First-principles data

LuAu<sub>2</sub> [I4/mmm, no. 139] | PBEsol | volume per atom: 19.3 Å3/atom
fluorite-type silicon(IV) oxide [Fm-3m, no. 225] | revPBE | volume per atom: 8.2 Å3/atom; vs lab value: SiO2 (P3221): volume 12.56 Å³/atom (diffraction)
zinc telluride, +3% uniaxial strain along [111] | PET-OMAD-S+D3(BJ) (machine-learned potential) | volume per atom: 27.4 Å3/atom; vs lab value: unstrained ZnTe (F-43m): volume 28.22 Å³/atom (diffraction)
beta-lithium aluminide [Fd-3m, no. 227], at 20 GPa | r2SCAN | volume per atom: 12.5 Å3/atom
CrB-type NbB [Cmcm] | PBEsol | volume per atom: 11.2 Å3/atom; vs lab value: volume 11.39 Å³/atom (diffraction)
InGa<sub>2</sub>PBi<sub>2</sub> [I-4m2, no. 119] | r2SCAN | volume per atom: 29.6 Å3/atom
TaTiRu<sub>2</sub> [P4/mmm, no. 123] | PBEsol | volume per atom: 14.8 Å3/atom
3C-SiC [F-43m], at 2 GPa | GFN1-xTB (tight binding) | volume per atom: 11.2 Å3/atom; vs lab value: SiC (F-43m) at ambient pressure: volume 10.35 Å³/atom (diffraction)
AgAl [I4<sub>1</sub>/amd, no. 141] | PET-OMAD-S (machine-learned potential) | volume per atom: 16.1 Å3/atom; vs lab value: AgAl (R-3m): volume 17.18 Å³/atom (diffraction)
cubic trivanadium silicide, at 12 GPa | PBEsol | volume per atom: 11.9 Å3/atom; vs lab value: V3Si (Pm-3n) at ambient pressure: volume 13.15 Å³/atom (diffraction)
BaCdO<sub>2</sub> [P4/mmm, no. 123] | PBE+D3 | volume per atom: 18.3 Å3/atom; vs lab value: BaCdO2 (Pnma): volume 16.86 Å³/atom (diffraction)
GaB3As4 [P-43m] | PBEsol | volume per atom: 15.8 Å3/atom
NaPCO [R3m, no. 160] | vdW-DF-C09 | volume per atom: 19.4 Å3/atom
LaPd<sub>2</sub> [P6/mmm, no. 191] | MACE-MPA-0 (machine-learned potential) | volume per atom: 22.7 Å3/atom
CsCl-type YZn | LAK | volume per atom: 23.9 Å3/atom; vs lab value: volume 22.90 Å³/atom (diffraction)
Sr3Ag [Pm-3m] | PET-OMAD-S (machine-learned potential) | volume per atom: 38.1 Å3/atom
MgZn<sub>3</sub>Se<sub>4</sub> [P-43m, no. 215] | PBEsol | volume per atom: 23.3 Å3/atom
Mg2SeS [P4/mmm] | r2SCAN | volume per atom: 19.0 Å3/atom
rock-salt strontium monosulfide [Fm-3m, no. 225], at 2 GPa | r2SCAN | volume per atom: 26.7 Å3/atom; vs lab value: SrS (Fm-3m) at ambient pressure: volume 27.14 Å³/atom (diffraction)
cubic scandium(III) nitride, at 1.5 GPa | LDA | volume per atom: 10.8 Å3/atom; vs lab value: ScN (Fm-3m) at ambient pressure: volume 10.94 Å³/atom (diffraction)
indium gallium aluminum nitride InGaAl2N4 [P-42m, #111] | PBEsol | volume per atom: 11.8 Å3/atom
ZnGeN2 [R-3m], -2.4% biaxial strain in the (0001) plane | PBEsol | volume per atom: 9.1 Å3/atom; vs lab value: unstrained ZnGeN2 (Pna21): volume 11.40 Å³/atom (diffraction)
Al<sub>4</sub>P<sub>3</sub>As [R3m, no. 160] | r2SCAN | volume per atom: 21.1 Å3/atom
AlBN2 [P3m1], -1.5% uniaxial strain along [1-100] | PET-OMat-S (machine-learned potential) | volume per atom: 8.3 Å3/atom